CrF3 in R-3c by PBEsol -> volume 11.5 Å³ per atom
CPbSiSn in P3m1 by MS2 (remark: doubtful: it includes the strain energy of another functional's geometry) -> formation energy 0.36 eV per atom
ZrNb5CN5 in P4mm, +1.6% uniaxial strain along [001], other dimensions held by PBEsol -> mean distance to the nearest neighbour 2.190 Å, shortest distance from C to its first shell of neighbours 2.140 Å, longest distance from C to its first shell of neighbours 2.210 Å
GaInO3 in R3, R3 order with 88% unlike pairs by PBE -> volume 11.6 Å³ per atom; vs measured: GaInO3 (P63/mmc): volume = 11.42 Å³/atom (diffraction)
Cd3P2 in Pn-3m by r²SCAN -> formation energy 0.05 eV per atom; vs measured: Cd3P2 (P42/nmc): formation enthalpy = -0.238 eV/atom (298 K)
NbReS3Se in P3m1 by LDA -> density of states within about 0.2 eV of the Fermi level 0.782 states/eV per atom
Ce3O8Zr in P4/mmm by MACE-MPA-0+D3(BJ) (machine-learned potential) -> volume 12.8 Å³ per atom
ordered Mg0.5Zn0.5O in Cm by r²SCAN -> electron effective mass 0.31 electron masses
Hf3N4 in I-43d, +0.8% biaxial strain in the (001) plane by PBEsol -> density 9.275 g/cm³, mean distance to the nearest neighbour 2.039 Å, shortest distance from N to its first shell of neighbours 2.039 Å, longest distance from N to its first shell of neighbours 2.048 Å, strain normal to the (001) plane -1.444 %; vs measured: unstrained Hf3N4 (cubic (c-Hf3N4), I-43d): density = 13.06 g/cm³
NaO2V in R-3m, +3% biaxial strain in the (001) plane, other dimensions held by SevenNet-l3i5+D3(BJ) (machine-learned potential) (remark: not the ground state) -> energy relative to the unstrained cell 15.92 meV/atom, mean in-plane stress, positive in tension 7.588 GPa
Al4C2Ge in R3m, at 9 GPa by r²SCAN (remark: doubtful: the k-mesh, or the interpolation on it, may be too coarse) -> density of states at the Fermi level 0.287 states/eV per atom
GeN8Si3SnZr in R3m, +1.2% uniaxial strain along [0001] by r²SCAN -> volume 10.4 Å³ per atom
BrSbZn2 in P3m1, +3% uniaxial strain along [1-100] by PBE+D3(BJ) -> lattice constant a 4.474 Å, lattice constant c 6.894 Å, density 4.750 g/cm³, mean distance to the nearest neighbour 2.572 Å, shortest distance from Br to its first shell of neighbours 2.640 Å, longest distance from Br to its first shell of neighbours 3.156 Å
GeMn5NiSn in Amm2 by MACE-MPA-0 (machine-learned potential) (remark: without LO-TO splitting) -> highest zone-center phonon 234 cm⁻¹
TiSi3O8 in P-3m1, P3m1 order with 20% unlike pairs by rigid-ion Morse (force field) -> volume 18.4 Å³ per atom
Co2PtRh in P3m1, on the lattice of Ru2RhPt by PBEsol -> magnetic moment 1.11 μB per atom
MgCdTe2 in R3m by PBE -> calculated band gap 1.16 eV
Mn2OS in R-3m, spins alternating (10-10) planes by PBEsol -> volume 12.7 Å³ per atom
HfZrO4 in I41/a, -2.4% uniaxial strain along [001] by PBEsol -> electron effective mass 0.74 electron masses
IrSi2V in Pmc21 by LDA+SOC -> calculated band gap 0.00 eV
BiCsF6 in R-3, -0.5% biaxial strain in the (0001) plane by PBE -> lowest optical phonon at the zone centre (negative if imaginary) 48.86 cm⁻¹, mean electronic relative permittivity 2.210, long-wavelength refractive index (mean over directions) 1.486, birefringence (extraordinary less ordinary index) 0.008
hexagonal perovskite Cl3NiRb, -3% biaxial strain in the (0001) plane, other dimensions held by PBEsol -> magnetic moment 0.40 μB per atom
Ni3O8Ta2 in P-1 by PBE+U -> lattice constant a 5.106 Å, lattice constant b 5.708 Å, lattice constant c 5.928 Å
AgCr2F12Li3 in P-3 by PBE+U -> magnetic moment 0.22 μB per atom